PBE gives a (100) slab of Ga₂AlAs₃ in I4̄m2, no. 119 (10.2 Å thick film) a calculated E_gap of 0.84 eV. optB88-vdW gives a two-dimensional (2D) nanosheet of beta-CdH₂O₂ (2L) (remark: doubtful) a directional harmonic mean hole mass ⟨1/m_h*⟩⁻¹ of 1.170 m_0. PET-MAD-S 1.6 (machine-learned potential) predicts that SnGe2SeTe2 in P3m1 has a ΔE_f of -0.16 eV atom⁻¹. PBEsol predicts that AgCuIn₄ in I422, no. 97 has a cell volume per atom of 20.3 Å^3/atom. r²SCAN gives ordered Al₀.₅In₀.₅N in P4̄m2, no. 115 a calculated E_gap of 1.56 eV. Experimentally, Al0.5In0.5N (alloy, wurtzite, P63mc) has an optical gap of 2.56 eV (film, sputtered on sapphire, degenerate n-type 10^20-10^21 cm-3, Burstein-Moss shifted). PET-OMat-S (machine-learned potential) predicts that the (11-20) surface of PbSiC2 in P3m1 (8.5 Å film) has a γ_surf of 0.89 J m⁻². MEAM (force field) gives a (100) slab of PtCu₂ in C2/m, no. 12 (4.0 Å thick film) a γ_surf of 1.99 J m⁻². LDA gives a neutral Si interstitial in SnSi3Ge4 in P3m1 (32-atom cell) a maximum change in position of a host atom of 1.948 Å. r2SCAN+D3(BJ)-ATM+SOC predicts that hexagonal tungsten silicide in P6₂22, no. 180 has a calculated electronic gap between occupied and empty levels of 0.104 eV. r²SCAN gives ordered Mg₂Sn₀.₅Si₀.₅O₄ in F4̄3m, no. 216 a unit-cell parameter a of 8.338 Å. PBEsol predicts that ordered Mg₇Si₀.₅Ge₀.₅N₆ in I222, no. 23 (remark: doubtful: it includes the strain energy of another functional's geometry) has a ΔE_f of -0.80 eV atom⁻¹. PET-MAD-S 1.6 (machine-learned potential) predicts that TaVNb₂Se₁₀ in Pm, no. 6 (remark: doubtful: the cell and its end members may not have kept one structure) has a mixing energy relative to TaNbSe₅ and VNbSe₅ in the P2/m structure of 1.100 meV per atom. PBEsol gives a neutral Ge-site vacancy in rutile germanium oxide (simulation box of 48 atoms) (remark: doubtful: the moment doesn't fit the electron count, so bands are partly filled on this k-mesh) a net spin magnetic moment per cell of 3.774 μB and a largest on-site spin moment of 0.412 μB. PBEsol gives HfCoIrSi₂ in Cmme, no. 67 a total magnetic moment per atom of 0.04 μ_B/atom. PET-MAD-S 1.6 (machine-learned potential) gives NbWMo₂ in Cmm2, no. 35 a polycrystalline shear modulus in the Voigt-Reuss-Hill approximation of 88.03 GPa, a Young's modulus E in the Hill approximation of 226.8 GPa, a Poisson's ratio ν_H in the Hill approximation of 0.288, a polycrystalline longitudinal sound velocity of 4.987 km/s, an aggregate shear-wave velocity V_S of 2.720 km/s and a Debye temperature (elastic) of 355.8 K. PET-OMat-S (machine-learned potential) predicts that W5Mo2 in C2/m has a ΔE_f of -0.01 eV atom⁻¹. PBE+D2 predicts that a neutral Zn-site vacancy in ordered Mg₀.₅Zn₀.₅O in P4̄m2, no. 115 (pure-element reservoirs, 32-atom supercell) (remark: doubtful: it includes the strain energy of another functional's geometry) has a formation energy of 6.25 eV. HSE06@PBE predicts that a (112̄0) slab of Ga₃P₂As in P3m1, no. 156 (7.8 Å thick film) has a calculated E_gap of 1.74 eV. AM05 gives Se substituting for Cl in α-caesium chloride in Pm3̄m, no. 221 (site fraction 1/16) a net spin magnetic moment per cell of 1 μB and a largest on-site spin moment of 0.482 μB. r²SCAN predicts that a (010) slab of MgSnO₂ in P2₁/m, no. 11 (7.0 Å thick film) has an ionization energy of 4.73 eV. MACE-MPA-0 (machine-learned potential) predicts that a (001) slab of ordered Mg₀.₈Zn₀.₂O in Immm, no. 71 (22.4 Å thick film) has a γ_surf of 1.97 J m⁻². PBEsol gives CaCd₂Sb₂ in P3̄m1, no. 164 a cell volume per atom of 27.9 Å^3/atom. When it is measured, the volume is 28.44 Å³/atom (diffraction). PBE+D3(BJ) predicts that the (0001) surface of Lu in P63/mmc (21.9 Å film) (remark: doubtful: it includes the strain energy of another functional's geometry) has a γ_surf of 1.42 J m⁻². PBE predicts that the neutral Hf self-interstitial in Hf₂NP in R3̄m, no. 166 (pure-element reservoirs, 28-atom supercell) (remark: doubtful) has a formation energy of 7.80 eV. optB88-vdW predicts that Fe substituting for Ni in NiAl in P4/mmm (under -1% of biaxial strain in the (001) plane, 6.25% Fe) has a density of states within about 0.4 eV of the Fermi energy of 0.459 states/eV per atom. PBEsol predicts that ordered Cd₀.₅Hg₀.₅S₀.₅Se₀.₅ in R3m, no. 160 (-3% biaxial strain in the (0001) plane, indexed on the ordered cell) has a unit-cell parameter a of 4.110 Å and a unit-cell parameter c of 21.31 Å. PBE gives a (112̄0) slab of GeSnPCl in R3m, no. 160 (3.9 Å thick film) an ionization energy of 4.39 eV. r²SCAN gives Al3InN4 in P-43m a calculated largest energy gap near the Fermi level of 3.052 eV and a calculated electronic gap between occupied and empty levels of 3.052 eV. PBE gives a neutral P-on-Ge antisite in chalcopyrite ZnGeP2 in I-42d (32-atom cell) an avg. 1NN radial relaxation around the defect (+ outward, − inward) of -0.041 Å and a maximum change in position of a host atom of 0.054 Å. LDA gives As substituting for P (site 3 of 3) in a sheet of silicon monophosphide (site fraction 1/18) (remark: doubtful) an electron affinity (EA) of 4.19 eV. PBE gives the (001) surface of GeSiO4 in P21/c (9.4 Å film) a γ_surf of 1.41 J m⁻². r²SCAN gives a neutral Sn-site vacancy in Hf₂CSn MAX phase (simulation box of 32 atoms) an avg. 1NN radial relaxation around the defect (+ outward, − inward) of -0.016 Å and a maximum change in position of a host atom of 0.063 Å.